Calculated properties

Q: What does BEEF-vdW give for MgHg3Se4 (space group Pc) (+1% uniaxial strain along [001])?
A: The volume per atom is 30.7 Å3/atom.

Task: estimate the LDA result for rock-salt ZnS (space group Fm-3m) (started as R-3m).
Answer: volume per atom 15.2 Å3/atom
In experiments on ZnS (10-layer polytype, P63mc), the volume is 19.76 Å³/atom (diffraction).

Task: estimate the PBEsol result for monoclinic ordered In0.6Al0.3Ga0.1P (space group #6) (-1.5% (100) biaxial strain).
Answer: volume per atom 22.8 Å3/atom

Q: What does LDA give for USn (space group R-3m)?
A: The volume per atom is 22.1 Å3/atom.

Task: estimate the HSE06 result for tetragonal Ag6 Si1 (space group #123).
Answer: volume per atom 18.1 Å3/atom

Task: estimate the r2SCAN result for VRh (space group P4/mmm).
Answer: volume per atom 13.4 Å3/atom
As measured, it has a volume of 13.58 Å³/atom (diffraction).

Task: estimate the HSE06 result for monoclinic BeP2 (beryllium diphosphide) (space group #14) (at 2.5 gigapascals).
Answer: volume per atom 15.6 Å3/atom

Q: What does rVV10 give for C8H4N2 (space group P21/c) (at 2 GPa)?
A: The volume per atom is 9.8 Å3/atom.
When C8H4N2 (P21/c) at ambient pressure is measured, the volume is 11.77 Å³/atom (293 K, diffraction).

Q: What does AM05 give for chalcopyrite cadmium tin arsenide (+3% (001) biaxial strain)?
A: The volume per atom is 28.9 Å3/atom.

Q: What does MACE-MPA-0+D3(BJ) (machine-learned potential) give for monoclinic C6H9BrN2S2 (space group #15)?
A: The volume per atom is 11.7 Å3/atom.
In experiments on it, the volume is 11.80 Å³/atom (291 K, diffraction).

Task: estimate the EAM (force field) result for orthorhombic Al1 Co1 Cu3 Ti3 (space group #21).
Answer: volume per atom 14.6 Å3/atom

Q: What does PET-OMat-S (machine-learned potential) give for Ga4Sb4P5As3 (space group Pmm2)?
A: The volume per atom is 23.0 Å3/atom.

Task: estimate the r2SCAN result for NbWPtCu (space group Pmm2).
Answer: volume per atom 15.0 Å3/atom

Q: What does EAM (force field) give for tetragonal Fe1 Pt3 (space group #139) (-0.75% (001) biaxial strain)?
A: The volume per atom is 13.8 Å3/atom.
In experiments on unstrained Fe1 Pt3 (Pm-3m), the volume is 14.42 Å³/atom (diffraction).

Task: estimate the MACE-MPA-0 (machine-learned potential) result for Re3SnS4Te4 (space group R3m).
Answer: volume per atom 25.2 Å3/atom

Q: What does r2SCAN give for trigonal Cu1 F6 Ge1 (space group #143)?
A: The volume per atom is 11.8 Å3/atom.

Q: What does PET-OMat-S+D3(BJ) (machine-learned potential) give for triclinic C3H5N9 (space group #2) (-1% (001) biaxial strain)?
A: The volume per atom is 9.8 Å3/atom.
In experiments on unstrained C3H5N9 (P-1), the volume is 9.92 Å³/atom (150 K, diffraction).

Task: estimate the LDA result for cubic Cu1 Ta1 (space group #221).
Answer: volume per atom 14.2 Å3/atom

Q: What does SevenNet-0 (machine-learned potential) give for tetragonal Cr5 V3 (space group #123) (+1% (110) biaxial strain)?
A: The volume per atom is 12.1 Å3/atom.

Q: What does r2SCAN give for monoclinic Cu1 O8 P2 Sr2 (space group #12)?
A: The volume per atom is 14.2 Å3/atom.

Q: What does r2SCAN+D3(BJ) give for orthorhombic CO2 (carbon dioxide) (space group #62) (initial space group Pna21) (remark: doubtful: two programs disagree under rVV10)?
A: The volume per atom is 14.0 Å3/atom.
In experiments on CO2 (Pa-3), the volume is 14.82 Å³/atom (150 K, diffraction).

Task: estimate the PET-OMat-S (machine-learned potential) result for monoclinic Al2Te3 (aluminum telluride) (space group #15).
Answer: volume per atom 28.1 Å3/atom

Q: What does HSE06 give for Mg4LaAl3 (space group P4/mmm)?
A: The volume per atom is 24.1 Å3/atom.

Task: estimate the PBEsol result for trigonal Ba3 Fe2 Ru1 S9 (space group #164).
Answer: volume per atom 20.3 Å3/atom